We ran GGA-PBEsol on Pt3Pd (space group Pm-3m, No. 221) (lattice fixed to that of Pt3Ag) and found that its resistivity at 300 K is 10.1 μΩ cm.
When Nb2Ti2GeSi (space group P4mm) is calculated with BEEF-vdW (remark: without LO-TO splitting), the highest zone-center phonon is 396 cm-1.
When WVSiGe3 (space group Amm2) is calculated with GGA-PBEsol, the lowest optical phonon at the zone centre (negative if imaginary) is 134.4 cm⁻¹, the electron-phonon coupling constant λ is 0.199 and the electrons' mean free path at 300 K is 10.78 nm.
When AlZnSn (space group P63mc) is calculated with GGA-PBEsol, the volume is 20.8 Å³/atom.
We ran LDA on Mg7Se2Te5 (space group R3m, No. 160) and found that its computed band gap is 1.68 eV.
We ran HSE12 on ordered InAs0.4Sb0.6 (space group R-3m, No. 166) and found that its density of states within about 0.2 eV of the Fermi level is 0.449 states/eV per atom.
We ran r²SCAN on YAlC (space group Cmcm, No. 63) and found that its volume is 16.4 Å³/atom.
When BaInGeH (space group P3m1, No. 156) is calculated with mTASK, the electron effective mass is 0.06 m_e.
When Y2CuAl3 (space group Cm, No. 8) is calculated with GGA-PBEsol, the lowest optical phonon at the zone centre (negative if imaginary) is 86.67 cm⁻¹, the electron-phonon coupling constant λ is 0.427 and the electrons' mean free path at 300 K is 4.266 nm.
We ran PET-OMat-S (machine-learned potential) on YRu2P2 (space group I4/mmm, No. 139) (+3.38% shear, axes [100] and [001]) and found that its energy relative to the unstrained cell is 4.768 meV/atom and its shear stress is 2.834 GPa.
We ran r²SCAN on Heusler TiPd2Sn (space group Fm-3m) and found that its density of states within about 0.2 eV of the Fermi level is 0.579 states/eV per atom and its mean Fermi velocity is 3.711 10⁵ m/s.
When Li2O (space group Fm-3m) is calculated with HSE06, the computed band gap is 6.64 eV. In the lab, it shows an optical gap of 6.6 eV (optical absorption).
When beryllium dihydride (BeH2) (space group I-42d, No. 122) (uniaxial [100] strain of -3.6%, laterally clamped) is calculated with GGA-PBEsol, the energy relative to the unstrained cell is 2.482 meV/atom and the uniaxial stress, positive in tension is -2.535 GPa.
When AlBN2 (space group P-4m2) (-0.75% biaxial strain in the (110) plane) is calculated with BLYP, the volume is 8.3 Å³/atom.
We ran LDA on aluminium monoxycarbide (Al2CO) (space group I-42d, No. 122) (+2% [100] uniaxial strain) and found that its computed band gap is 1.80 eV.
We ran r²SCAN on TiTe (space group Pnma) and found that its density is 6.753 g/cm³, its mean distance to the nearest neighbour is 2.703 Å, its lattice constant a is 6.797 Å, its lattice constant b is 3.780 Å, its lattice constant c is 6.717 Å and its mean distance from the Te site to its 6 nearest neighbours is 2.837 Å.